Ba3InN3 (space group P63/m) was studied in r2SCAN, where its mass density equals 5.596 g/cm³, its ⟨dNN⟩ equals 2.385 Å, its a equals 8.162 Å, its lattice parameter c equals 5.851 Å and its ⟨dNN⟩ (In site, 3-fold coordination) equals 2.121 Å.
Within HSE06, monoclinic CdSe (space group P21/m, no. 11) (under an applied pressure of 1.5 GPa) is found to have an average volume per atom of 29 Å^3/atom. Experimentally, CdSe (P63mc) at ambient pressure has a volume of 28.05 Å³/atom (diffraction).